First-principles data

Ag2S3Si [Cmc2_1] / r2SCAN+rVV10 / volume 21 Å³ per atom
La2Al7 [P-3m1] / DFT-r2SCAN / volume 21 Å³ per atom
PbTe3Tl4 [I4cm], spin-paired calculation / r2SCAN+rVV10 / volume 32 Å³ per atom [experiment: PbTe3Tl4 (I4/mcm): volume = 31.96 Å³/atom (diffraction)]
GdNiO3 [Pnma] / DFT-r2SCAN / volume 11 Å³ per atom
AgNb2Se4 [P3m1] / r2SCAN+rVV10 / volume 21 Å³ per atom
AlRhSc [I4mm] / DFT-r2SCAN / volume 17 Å³ per atom
Ca3Al3SbSi2O14 [P321] / DFT-HSE06 / volume 12 Å³ per atom
InOPr3 [Pm-3m] / DFT-r2SCAN / volume 25 Å³ per atom [experiment: volume = 24.73 Å³/atom (120 K, diffraction)]